{"compound": "YTi₃", "space_group": "Cmcm, #63", "system": "at the lattice parameters of ScTi₃", "method": "rev-vdW-DF2", "D(E) averaged from about 0.2 eV below to about 0.2 eV above EF [states/eV per atom]": 0.971}
{"compound": "Zr₄CN₃", "space_group": "Amm2, #38", "system": "at the lattice parameters of Nb₄CN₃", "method": "DFT (PBEsol)", "D(E) averaged from about 0.2 eV below to about 0.2 eV above EF [states/eV per atom]": 0.564}
{"compound": "TiCoSi", "space_group": "P6̄2m, #189", "method": "DFT (r2SCAN)", "remark": "doubtful: the average over energy may be far from the value at the Fermi level itself, and can even change the other way", "D(E) averaged from about 0.2 eV below to about 0.2 eV above EF [states/eV per atom]": 0.648}
{"compound": "RhIrCu₄", "space_group": "P4/mmm, #123", "method": "HISS", "D(E) averaged from about 0.2 eV below to about 0.2 eV above EF [states/eV per atom]": 0.536}
{"compound": "C11b Zr₂Pd", "method": "r2SCAN+SOC", "D(E) averaged from about 0.2 eV below to about 0.2 eV above EF [states/eV per atom]": 0.640, "⟨vF⟩ [10⁵ m/s]": 4.504}
{"compound": "ZrTi2CuN", "space_group": "P4/mmm", "method": "mBEEF", "D(E) averaged from about 0.2 eV below to about 0.2 eV above EF [states/eV per atom]": 0.714}
{"compound": "Ti₄Ga₃", "space_group": "P6/mmm, #191", "method": "rMS-RPBEl", "D(E) averaged from about 0.2 eV below to about 0.2 eV above EF [states/eV per atom]": 0.399}
{"compound": "Mg₂Rh", "space_group": "P3̄m1, #164", "method": "AM05", "D(E) averaged from about 0.2 eV below to about 0.2 eV above EF [states/eV per atom]": 0.451}
{"compound": "YTiPt", "space_group": "P4/nmm, #129", "method": "WC", "D(E) averaged from about 0.2 eV below to about 0.2 eV above EF [states/eV per atom]": 1.074}
{"compound": "Hf₂TaCN₂", "space_group": "I4mm, #107", "system": "at the lattice parameters of Hf₂ZrCN₂", "method": "hybrid DFT (HSE06)", "D(E) averaged from about 0.2 eV below to about 0.2 eV above EF [states/eV per atom]": 0.244}
{"compound": "Ti₂Ru", "space_group": "I4/mmm, #139", "method": "hybrid DFT (HSE06)", "D(E) averaged from about 0.2 eV below to about 0.2 eV above EF [states/eV per atom]": 0.759, "⟨vF⟩ [10⁵ m/s]": 3.821}
{"compound": "TiPdAu", "space_group": "I4mm", "method": "hybrid DFT (HSE06)", "D(E) averaged from about 0.2 eV below to about 0.2 eV above EF [states/eV per atom]": 0.336, "⟨vF⟩ [10⁵ m/s]": 5.259, "G_VRH [GPa]": 60.55, "VRH-averaged elastic modulus E [GPa]": 163.3, "C11 [GPa]": 216.2, "C12 [GPa]": 181.8}
{"compound": "rock-salt ZrN", "space_group": "Fm-3m", "system": "-0.8% biaxial strain in the (110) plane", "method": "r2SCAN+SOC", "D(E) averaged from about 0.2 eV below to about 0.2 eV above EF [states/eV per atom]": 0.318, "⟨vF⟩ [10⁵ m/s]": 10.45, "free-carrier plasma energy averaged over all directions [eV]": 8.923, "(ρλ)_avg over directions [10⁻¹⁶ Ω m²]": 6.702, "observed": "ZrN (Fm-3m): plasma energy = 7.66 eV (film, 295 K, Drude-Lorentz fit to published optical spectra)"}
{"compound": "ZnTiGa₂", "space_group": "P4/mmm, #123", "system": "at the lattice parameters of MgTiGa₂", "method": "hybrid DFT (HSE06)", "D(E) averaged from about 0.2 eV below to about 0.2 eV above EF [states/eV per atom]": 0.245, "⟨vF⟩ [10⁵ m/s]": 8.094}
{"compound": "Ta₂WB₄", "space_group": "Immm, #71", "method": "DFT (PBEsol)", "D(E) averaged from about 0.2 eV below to about 0.2 eV above EF [states/eV per atom]": 0.307, "G_VRH [GPa]": 210.4, "VRH-averaged elastic modulus E [GPa]": 517.8, "Poisson's ratio (Voigt–Reuss–Hill average)": 0.230, "longitudinal wave velocity of the polycrystalline aggregate [km s⁻¹]": 6.558, "isotropic aggregate VS [km s⁻¹]": 3.882}
{"compound": "AuInPd₂", "space_group": "Pmm2, #25", "method": "hybrid DFT (HSE06)", "D(E) averaged from about 0.2 eV below to about 0.2 eV above EF [states/eV per atom]": 0.304, "⟨vF⟩ [10⁵ m/s]": 8.384, "G_VRH [GPa]": 26.03, "VRH-averaged elastic modulus E [GPa]": 73.18, "Poisson's ratio (Voigt–Reuss–Hill average)": 0.406, "longitudinal wave velocity of the polycrystalline aggregate [km s⁻¹]": 3.577}